First-principles data

r2SCAN+rVV10 predicts that Co₂NiCu₃As₃ (P4/nmm) (remark: the magnetic order is undecided) has a net moment of 0.03 μB/atom.
r2SCAN+U predicts that lithium manganese(III,IV) oxide (LiMn₂O₄) (Imma) has a theoretical band gap of 0.79 eV. When LiMn2O4 (Fd-3m) is measured, the band gap is 1.2 eV.
r²SCAN predicts that Pa5Se4S (R-3m) has a net moment of 0.03 μB/atom.
HSE predicts that BaAcGe₃ (Fddd) has an energy of formation of -0.72 eV/atom.
DD-RSH-CAM with spin-orbit coupling gives Tl₂HgCd₃Te₅ (Cm) a theoretical band gap of 1.22 eV.
r²SCAN predicts that Ni₁₀Co₇Fe₆Si₇O₄₀ (Cm) has a volume of 9.7 Å³/atom.
r2SCAN+U+rVV10 gives Pb2TiO3 (P4mm) a volume of 16.8 Å³/atom.
r²SCAN predicts that Fe₂AgGe (P1̄) has a volume of 14.3 Å³/atom.
GGA-PBEsol predicts that Cr₂Ru₃Al (101̄1) (P3̄m1) has a surface energy of 2.91 J/m2.
r²SCAN predicts that Li₄Be₃O₅ (C2) has a shear modulus of 87 GPa and a Young's modulus of 212 GPa.
G₀W₀@r2SCAN, before the exciton predicts that alpha-quartz silicon(IV) oxide has a theoretical band gap by G0W0, before the exciton of 9.75 eV.
r2SCAN+U+rVV10 gives InCrBr₇ (P1̄) an energy of formation of -0.88 eV/atom.